First-principles data

At the DFT (PBEsol) level, TaNb₃O₈ (Cmmm, orthorhombic) (-1% biaxial strain in the (001) plane) shows a DOS within ~0.4 eV of EF of 0.488 states/eV per atom and a mean biaxial stress (tension positive) of -3.236 GPa.
According to WC, MgAg₂ (Immm, orthorhombic) (-1.5% uniaxial strain along [001]) has a calculated band gap of 0.0 eV.
According to r2SCAN+D3(BJ)-ATM, minrecordite (CaZnC₂O₆) has an average electron effective mass of 1.01 mₑ.
According to DFT (PBE), Sn5S3Se2 (Imm2) (remark: doubtful: the k-points may have missed a band edge, or a crossing of bands) has a calculated band gap of 0.4 eV. Measurements on SnS0.60Se0.40 (alloy, Pnma) find a band gap of 1.13 eV (nanostructure, diffuse reflectance).
At the DFT (PBE) level, a sheet of NbW₂S₅Se shows a DOS within ~0.2 eV of EF of 0.356 states/eV per atom.
At the DFT (PBE) level, GaBAs₂ (R3m, rhombohedral) (on the lattice of GaBP2) shows a mean distance to the closest neighbouring atom of 2.103 angstrom and a mean first-shell distance at the As site of 2.143 angstrom.
At the DFT (PBE) level, Ti2CN (Pmm2) (+2.4% biaxial strain in the (100) plane, other dimensions held) shows a DOS within ~0.2 eV of EF of 0.774 states/eV per atom, a ⟨vF⟩ of 2.129 10⁵ m/s, a ΔE vs. the undeformed cell of 19.35 meV per atom and a mean biaxial stress (tension positive) of 11.75 GPa.
According to rVV10, K₂HgF₂Cl₂ (I4/mmm, tetragonal) has a calculated band gap of 1.7 eV.
At the MACE-MPA-0 (machine-learned potential) level, SrCaRu₂O₆ (I-42m, tetragonal) (-2.4% biaxial strain in the (001) plane, other dimensions held) shows a ΔE vs. the undeformed cell of 15.31 meV per atom and a mean biaxial stress (tension positive) of -8.922 GPa.
At the DFT-LDA level, lead zirconium oxide (P4mm, tetragonal) shows a calculated band gap of 2.1 eV.
According to GFN1-xTB (tight binding), WMoSSe₃ (P3m1, trigonal) (+3% shear strain between [1-100] and [11-20]) has a hole conductivity effective mass (directional harmonic mean) of 0.686 mₑ, a ΔE vs. the undeformed cell of 3.459 meV per atom and a shearing stress of 1.970 GPa.
According to SCAN, Al3GaSb2As2 (Cmm2) (+2.4% biaxial strain in the (001) plane) has a calculated band gap of 0.5 eV.
At the DFT (PBEsol) level, rutile CrO2 (P42/mnm) shows a mass per unit volume of 4.998 g/cc, a mean distance to the closest neighbouring atom of 1.884 angstrom, an a-axis length of 4.394 angstrom, a lattice parameter c of 2.890 angstrom and a mean distance d_avg of the 6 nearest atoms from the Cr site of 1.890 angstrom. When CrO2 (P42/mnm) is measured, the density is 4.89 g/cm³ (tetragonal, 298 K) and a = 4.41, c = 2.91 Å (tetragonal).
At the MACE-MPA-0 (machine-learned potential) level, HfZr₃S₈ (P4/mmm, tetragonal) shows a cell volume per atom of 20 Å³ per atom.
At the DFT (PBE) level, SrTi2HfO6 (R32) (at 3 GPa) shows a cell volume per atom of 12 Å³ per atom.
According to DFT (PBEsol), a sheet of PbMnCl2I2 (+4.8% biaxial strain in its plane) has a hole conductivity effective mass (directional harmonic mean) of 2.103 mₑ, a maximum spin magnetic moment on a single atom of 4.429 Bohr magnetons, a ΔE vs. the undeformed cell of 20.93 meV per atom and an average in-plane stress (tensile positive) of 1.365 N/m.